Computed values

Compound, Space group, observed, Theory, Remark, Formation energy per atom [eV atom⁻¹]
CoNiSi, "Pnma, #62", -, r2SCAN+rVV10, -, -0.41
MgHfCuZn, "F-43m, #216", -, HSE, doubtful: it includes the strain energy of another functional's geometry, -0.13
Zn3SnSe4, "I-42m, #121", -, SCAN+rVV10, -, -0.52
tungsten disulfide, "Pmn21, #31", "WS2 (C7, P63/mmc): formation enthalpy = -259.4 kJ/mol, or -0.8962 eV/atom (298.15 K)", r2SCAN+rVV10, doubtful: it includes the strain energy of another functional's geometry, -0.80
V3C, "Pnma, #62", -, r²SCAN, -, -0.41
SrPd2As2P2, "Immm, #71", -, optB88-vdW, -, -0.47
M-type yttrium tantalate, -, "formation enthalpy = -2067 kJ/mol, or -3.571 eV/atom (powder, 298 K, oxide melt solution calorimetry)", vdW-DF-cx, -, -3.53
lanthanum niobate, "P2/c, #13", -, SevenNet-0 (machine-learned potential), -, -3.13
Sr2Pd, "Pnma, #62", -, optPBE-vdW, doubtful: it includes the strain energy of another functional's geometry, -0.50
calcium indium sulfide, "I422, #97", -, GAM, doubtful: it includes the strain energy of another functional's geometry, -0.72
Co4As3PS4, Cm, -, r²SCAN, -, -0.53
W4C3Si, "P63/mmc, #194", -, MACE-MPA-0 (machine-learned potential), -, 0.08